Simulation summary

r²SCAN+rVV10 predicts that Mo₃₂S₆₃Te (space group P3m1) has a formation energy of -0.98 eV per atom. r²SCAN+U predicts that As₂Fe₂MgO₉ (space group Pnma) has a shear modulus of 38 GPa and a Young's modulus of 97 GPa. DFT-HSE06 predicts that Mg3ZnSe4 (space group P-43m) has a volume of 25.6 Å³ per atom. a Pourbaix diagram (r²SCAN, with tabulated energies of ions and oxides) predicts that W11Mo5 (space group Pm) (pH: 7) has a driving force to decompose in water at pH 7 and 0 V of 0.76 eV per atom, a share of its atoms other than O and H that dissolve or leave as gas at pH 7 and 0 V of 69 % and a volume of the solids with oxygen that it turns into at pH 7 and 0 V, over its own of 0.6.